With r²SCAN+rVV10, we obtain for Ba<sub>2</sub>ZnBiAs (space group Cmc2<sub>1</sub>, No. 36) an elastic constant C<sub>11</sub> of 68.0 GPa, an elastic constant C<sub>12</sub> of 27.2 GPa, an elastic constant C<sub>13</sub> of 28.2 GPa, an elastic constant C<sub>22</sub> of 49.2 GPa, an elastic constant C<sub>23</sub> of 24.5 GPa and an elastic constant C<sub>33</sub> of 58.8 GPa.
With r²SCAN, we obtain for AgTaO2F2 (space group P21/m) a number of electrons in occupied 2p states per F atom of 5.6 and a band center ε_2p − E<sub>VBM</sub> of occupied F states of -4.46 eV.
With r²SCAN, we obtain for CoAs<sub>2</sub> (space group Pnnm, No. 58) a R at λ = 450 nm of 56 %, a R at λ = 550 nm of 48 %, a R at λ = 633 nm of 46 % and a R at λ = 650 nm of 46 %.
Calculations on H2O (space group Cmc21) with r²SCAN+rVV10 yield an average atomic basin volume of hydrogen from Bader analysis of 1.7 Å^3 and an average atomic basin volume of oxygen from Bader analysis of 19.5 Å^3.
With r²SCAN, we obtain for SrAuScSe<sub>3</sub> (space group P2<sub>1</sub>/m, No. 11) an E<sub>f</sub> of -1.58 eV/atom.
With r²SCAN+rVV10, we obtain for Li<sub>2</sub>In<sub>2</sub>SiSe<sub>6</sub> (space group Cc, No. 9) a volume per atom of 25.2 Å^3/atom. In the lab, it shows a volume of 25.07 Å³/atom (296 K, diffraction).
With r²SCAN+U, we obtain for Mg2MnWO6 (space group R3) a volume per atom of 10.9 Å^3/atom.
With r²SCAN+rVV10, we obtain for SnTe (space group Pnma, No. 62) a number of electrons in occupied 5s states per Sn atom of 1.8, a band center ε_5s − E<sub>VBM</sub> of occupied Sn states of -6.24 eV, a number of electrons in occupied 5p states per Sn atom of 2.0, a number of electrons in occupied 5s states per Te atom of 1.8, a band center ε_5s − E<sub>VBM</sub> of occupied Te states of -11.27 eV and a number of electrons in occupied 5p states per Te atom of 4.3.
With r²SCAN+U, we obtain for ZnMnSnO<sub>4</sub> (space group P4<sub>1</sub>22, No. 91) an E above hull of 98 meV per atom, a crystal density of 6.00 g/cm³ and a formation energy E<sub>f</sub> calculated with spin–orbit coupling (SOC) of -1.805 eV/atom.
Calculations on WNi6Rh (space group I4/mmm) with r²SCAN yield a N(E<sub>F</sub>) including spin-orbit coupling of 1.02 per eV per atom and an atomization energy per atom with SOC of 5.03 eV/atom.
With r²SCAN, we obtain for BiOSe (space group I4/mmm) an EFG V<sub>zz</sub> (Bi) of -4.65 ×10²¹ V/m², a η<sub>Q</sub>(Bi) of 0.00, a Bi quadrupolar coupling constant C<sub>Q</sub> (absolute value) of 47.4 MHz, a maximum bismuth nuclear quadrupole resonance (NQR) frequency of 7.90 MHz, an EFG V<sub>zz</sub> (O) of -0.73 ×10²¹ V/m² and a η<sub>Q</sub>(O) of 0.00.
With r²SCAN, we obtain for SrAgInSn<sub>2</sub> (space group I-4m2, No. 119) an absorption cross section per unit volume of a small sphere in water from 400 to 700 nm of 12 μm²/μm³ and an absorption cross section per unit volume of a small sphere in water from 700 to 1350 nm of 5.7 μm²/μm³.
Calculations on Na<sub>2</sub>ErPuO<sub>6</sub> (space group R-3, No. 148) with r²SCAN yield an electron DOS effective mass of 9.9 m0, an effective density of states in the conduction band at 300 K of 7.8e+20 per cm³, a spacing of the two lowest conduction bands in the spin channel of the CBM of 0.00 eV, a valence-band hole effective mass of 3.2 m0, a hole density-of-states effective mass of 9.4 m0 and an effective DOS N<sub>v</sub> (T = 300 K) of 7.3e+20 per cm³.
Calculations on CaHoCuSe3 (space group Cmcm) with r²SCAN yield a nearest-neighbour Cu–Se distance of 2.43 Å, a nearest-neighbour Ho–Se distance of 2.83 Å and a nearest-neighbour Ca–Se distance of 2.99 Å.
With r²SCAN, we obtain for Ba<sub>2</sub>Co<sub>2</sub>As<sub>2</sub>N (space group P-1, No. 2) (remark: metallic, and in good metals electrons carry most of the heat) a Pugh's ductility index (B/G) of 1.72, a longitudinal acoustic velocity of 4.03 km s⁻¹, a transverse wave speed c<sub>T</sub> of 2.31 km s⁻¹, an average sound velocity of 2.56 km s⁻¹, a Debye temperature of 275 K and a κ<sub>min</sub> of 0.63 W/m-K.
Calculations on HfTiNb<sub>3</sub> (space group Cmcm, No. 63) with r²SCAN yield a Ti quadrupolar coupling constant C<sub>Q</sub> (absolute value) of 2.61 MHz and a maximum titanium nuclear quadrupole resonance (NQR) frequency of 0.560 MHz.
Calculations on Ni2Pt8Zn (space group C2/m) with r²SCAN yield a magnetisation μ<sub>0M</sub> of 0.26 T and a degree of spin polarisation at the Fermi energy of -18 %.
Calculations on Mg<sub>2</sub>Pd<sub>8</sub>As (space group P4/mmm, No. 123) with r²SCAN yield a real part of the dielectric function at 633 nm of -7.2 and an imaginary part of the dielectric constant at a wavelength of 633 nm of 22.
Calculations on W<sub>13</sub>Mo<sub>3</sub> (space group Amm2, No. 38) with r²SCAN yield an average atomic basin volume of tungsten from Bader analysis of 16.1 Å^3 and an average atomic basin volume of molybdenum from Bader analysis of 14.9 Å^3.
Calculations on La<sub>3</sub>Au<sub>4</sub>In<sub>2</sub> (space group C2/m, No. 12) with r²SCAN yield a La-5d N(E<sub>F</sub>) per eV per La atom of 0.78, a La-4f N(E<sub>F</sub>) per eV per La atom of 0.14, an Au-5d N(E<sub>F</sub>) per eV per Au atom of 0.073, an In-5s N(E<sub>F</sub>) per eV per In atom of 0.051 and an In-5p N(E<sub>F</sub>) per eV per In atom of 0.89.
Calculations on U2SbN2 (space group I4/mmm) with r²SCAN yield an average atomic basin volume of uranium from Bader analysis of 18.7 Å^3, an average atomic basin volume of antimony from Bader analysis of 33.4 Å^3 and an average atomic basin volume of nitrogen from Bader analysis of 11.7 Å^3.
Calculations on Hf<sub>3</sub>Zr<sub>3</sub>FeSn<sub>2</sub> (space group P-62m, No. 189) with r²SCAN yield a log-log slope of magnetic moment versus volume of 3.49 and a bulk modulus (K) of 113 GPa.
Calculations on AcI<sub>2</sub>F (space group R3m, No. 160) with r²SCAN+rVV10 yield an EFG V<sub>zz</sub> (Ac) of 23.8 ×10²¹ V/m², a η<sub>Q</sub>(Ac) of 0.00, an EFG V<sub>zz</sub> (F) of -4.61 ×10²¹ V/m² and a η<sub>Q</sub>(F) of 0.00.
Calculations on LaCo<sub>2</sub>Ga<sub>2</sub>B (space group P4/mmm, No. 123) with r²SCAN yield a La-5d N(E<sub>F</sub>) per eV per La atom of 0.64, a La-4f N(E<sub>F</sub>) per eV per La atom of 0.046, a Co-3d N(E<sub>F</sub>) per eV per Co atom of 0.43, a Ga-4s N(E<sub>F</sub>) per eV per Ga atom of 0.020, a Ga-4p N(E<sub>F</sub>) per eV per Ga atom of 0.25 and a B-2p N(E<sub>F</sub>) per eV per B atom of 0.11.